{"formula": "SrCd6Ag4", "sg": "P-6m2", "xc": "HSE06", "V/N [Å³ per atom]": 23.0}
{"formula": "ordered Sr₀.₇Ca₀.₃", "sg": "P1̄", "xc": "r2SCAN", "V/N [Å³ per atom]": 52.3}
{"formula": "In₂GaAl₂BAs₆", "sg": "Cm", "xc": "SOGGA11", "V/N [Å³ per atom]": 22.8}
{"formula": "Ga₂In₄AsSb₅", "sg": "Pmm2", "xc": "r2SCAN", "V/N [Å³ per atom]": 31.9}
{"formula": "InSnSb", "sg": "P3m1", "xc": "r2SCAN", "V/N [Å³ per atom]": 29.5}
{"formula": "MnBiO₄", "sg": "Cmmm", "xc": "PET-OMat-S (machine-learned potential)", "V/N [Å³ per atom]": 12.6}
{"formula": "strontium metaantimonate", "sg": "C2/m", "xc": "r2SCAN", "V/N [Å³ per atom]": 15.0, "measured": "SrSb2O6 (P-31m): volume = 14.35 Å³/atom (294 K, diffraction)"}
{"formula": "Li2BaGeO4", "sg": "I-42m", "xc": "HSE06", "V/N [Å³ per atom]": 13.0}
{"formula": "TiTa5", "sg": "P21/m", "xc": "PBEsol", "V/N [Å³ per atom]": 17.4}
{"formula": "K₂Li₂ThS₄", "sg": "C2/m", "xc": "HSE06", "V/N [Å³ per atom]": 24.4}
{"formula": "K₂Pb₂Ge₂O₇", "sg": "P3̄", "xc": "mBEEF", "V/N [Å³ per atom]": 18.1}
{"formula": "platinum", "sg": "Fm3̄m", "xc": "SevenNet-l3i5 (machine-learned potential)", "V/N [Å³ per atom]": 15.7, "measured": "volume = 15.09 Å³/atom (diffraction)"}